epsilon-Ag2V4O11 (C2/m): calculated and measured properties

Volume. Calculations give 11.69 Å³/atom with r2SCAN+rVV10, 12.62 Å³/atom with PBE+U, 11.79 Å³/atom with r2SCAN+D4, 12.52 Å³/atom with PBE, 12.32 Å³/atom with r2SCAN+U, 12.31 Å³/atom with SevenNet-0+D3(BJ) (machine-learned potential), 11.97 Å³/atom with r2SCAN, 12.92 Å³/atom with MACE-MPA-0 (machine-learned potential) and 12.28 Å³/atom with HSE06. Measurements give 12.13 Å³/atom (diffraction).